First-principles data

## zinc-blende ZnSe (space group F-43m), +1.5% biaxial strain in the (001) plane
PBEsol results
calculated minimum vertical band gap: 1.115 eV
measured: unstrained ZnSe (zincblende, F-43m): band gap = 2.7 eV (298 K)

## Ga2AlP2Sb (space group I-4m2, tetragonal), cell parameters taken from Ga2AlP2As
PBEsol results
calculated minimum vertical band gap: 0.535 eV

## CaZn2As2 (space group P-3m1, trigonal), under 4 GPa
HSE06@PBE results
calculated minimum vertical band gap: 1.367 eV

## tetragonal germanium(IV) oxide, +3% biaxial (001) strain at constant perpendicular cell length
HSE03 results
calculated minimum vertical band gap: 2.714 eV
measured: unstrained GeO2 (rutile, P42/mnm): optical gap = 5.35 eV (direct-allowed transition)

## ceria (ceric oxide) (space group Fm-3m, cubic), +2.25% biaxial (001) strain at constant perpendicular cell length
PBEsol results
calculated minimum vertical band gap: 1.884 eV
measured: unstrained CeO2 (fluorite, Fm-3m): smallest direct gap = 3.37 eV (powder, diffuse reflectance)

## zinc blende beryllium selenide, -2.25% biaxial (001) strain at constant perpendicular cell length
HSE06@PBE results
calculated minimum vertical band gap: 5.826 eV
measured: unstrained BeSe (zincblende, F-43m): smallest direct gap = 5.5 eV (direct gap at zone centre)

## rock salt strontium monosulfide (space group Fm-3m, cubic), +4.5% (111) biaxial strain
HSE06@PBE results
calculated minimum vertical band gap: 3.909 eV
measured: unstrained SrS (NaCl type, Fm-3m): smallest direct gap = 4.83 eV (single crystal, 2 K, direct gap at X point)

## cubic dirubidium sulfide, under 6 GPa
GW (G₀W₀@PBE) results
calculated minimum vertical band gap: 4.744 eV